Simulation summary

BaPtF6 [R-3]
functional: HSEsol
volume: 14.0 Å3/atom

Hg3Ga4Se9 [C2]
functional: r2SCAN+rVV10
volume: 25.6 Å3/atom

orthorhombic UPt2GaGe [Cmme]
functional: r²SCAN
volume: 18.8 Å3/atom

orthorhombic UPt [Cmcm], no spin
functional: r²SCAN
volume: 20.8 Å3/atom
expt.: UPt (Cmcm): volume = 21.93 Å³/atom (diffraction)

PrSCl [P21/c]
functional: GGA-PBE
volume: 28.4 Å3/atom

tetragonal SiO2 [P-4m2]
functional: GGA-PBE
volume: 20.9 Å3/atom
expt.: SiO2 (P3221): volume = 12.56 Å³/atom (diffraction)

triclinic MgMoO4·H2O [P-1]
functional: GGA-PBE
volume: 12.3 Å3/atom
expt.: volume = 11.79 Å³/atom (diffraction)

tetragonal BaHgF4 [I41/amd]
functional: r2SCAN+rVV10
volume: 16.6 Å3/atom

tetragonal KMoReO6 [P42/mmc], no spin
functional: r²SCAN
volume: 12.5 Å3/atom

orthorhombic BaSiN2 [Cmce]
functional: GGA-PBE
volume: 15.5 Å3/atom
expt.: volume = 15.09 Å³/atom (150 K, diffraction)

cubic Pb3P2S8 [P213]
functional: r2SCAN+rVV10
volume: 25.1 Å3/atom

monoclinic Li5BiI4 [C2/m]
functional: r2SCAN+D4
volume: 27.0 Å3/atom

WRu8Pt [Amm2]
functional: r²SCAN
volume: 13.9 Å3/atom

orthorhombic TlCuSe [Cmcm]
functional: r²SCAN
volume: 27.1 Å3/atom

monoclinic NaCuVF6 [Pc]
functional: r²SCAN
volume: 13.0 Å3/atom

orthorhombic RbMnO2 [Cmcm]
functional: r2SCAN+rVV10
volume: 18.6 Å3/atom